Comparing methods with experiment: volume

### CaB2O4 (Pccn)
| source | value | notes |
|---|---|---|
| r²SCAN | 9.1 Å³/atom | calculated |
| lab | 10.35 Å³/atom | diffraction |

### alpha-TeO2 (P41212)
| source | value | notes |
|---|---|---|
| HSE06 | 15.36 Å³/atom | calculated |
| r²SCAN | 15.06 Å³/atom | calculated |
| PBEsol | 14.42 Å³/atom | calculated |
| lab | 14.66 Å³/atom | diffraction |
| lab | 14.70 Å³/atom | diffraction |

### β-SbO2
| source | value | notes |
|---|---|---|
| r²SCANh | 12.75 Å³/atom | calculated |
| r²SCAN | 12.88 Å³/atom | calculated |
| PBE | 13.74 Å³/atom | calculated |
| lab | 12.66 Å³/atom | diffraction |
| lab | 12.66 Å³/atom | diffraction |

### C4H8N16O2 (P-1)
| source | value | notes |
|---|---|---|
| r²SCAN+rVV10 | 9.4 Å³/atom | calculated |
| lab | 9.30 Å³/atom | 298 K, diffraction |

### mullite-type BiMn2O5
| source | value | notes |
|---|---|---|
| PBE0 | 11.59 Å³/atom | calculated |
| r²SCAN | 11.55 Å³/atom | calculated |
| PBEsol | 11.27 Å³/atom | calculated |
| lab | 11.59 Å³/atom | diffraction |

### KCuPO4 (Pbca)
| source | value | notes |
|---|---|---|
| r²SCAN+U | 14.62 Å³/atom | calculated |
| r²SCAN | 14.66 Å³/atom | calculated |
| lab | 14.68 Å³/atom | diffraction |

### C23H16 (P21)
| source | value | notes |
|---|---|---|
| r²SCAN+rVV10 | 9.23 Å³/atom | calculated |
| lab | 9.70 Å³/atom | 100 K, diffraction |

### K2NaGaAs2 (Ibam)
| source | value | notes |
|---|---|---|
| r²SCAN | 27.34 Å³/atom | calculated |
| r²SCAN+D3(BJ) | 26.48 Å³/atom | calculated |
| PBEsol | 26.99 Å³/atom | calculated |
| lab | 27.31 Å³/atom | diffraction |

### AgC3N2H6S (P-1)
| source | value | notes |
|---|---|---|
| r²SCAN+rVV10 | 10.57 Å³/atom | calculated |
| lab | 11.31 Å³/atom | 293 K, diffraction |

### Cs2TlVF6 (Fm-3m)
| source | value | notes |
|---|---|---|
| r²SCAN | 19.62 Å³/atom | calculated |
| r²SCAN+U | 19.66 Å³/atom | calculated |
| PBE | 20.6 Å³/atom | calculated |
| lab | 19.68 Å³/atom | diffraction |

### Ba3(BO3)As (P63/mmc)
| source | value | notes |
|---|---|---|
| r²SCAN | 23.06 Å³/atom | calculated |
| r²SCAN0 | 22.86 Å³/atom | calculated |
| PBE | 23.4 Å³/atom | calculated |
| lab | 22.50 Å³/atom | diffraction |

### orthorhombic PbCrO4
| source | value | notes |
|---|---|---|
| r²SCAN+rVV10 | 13.97 Å³/atom | calculated |
| r²SCAN | 14.69 Å³/atom | calculated |
| PBEsol | 15.09 Å³/atom | calculated |
| lab | 14.40 Å³/atom | diffraction |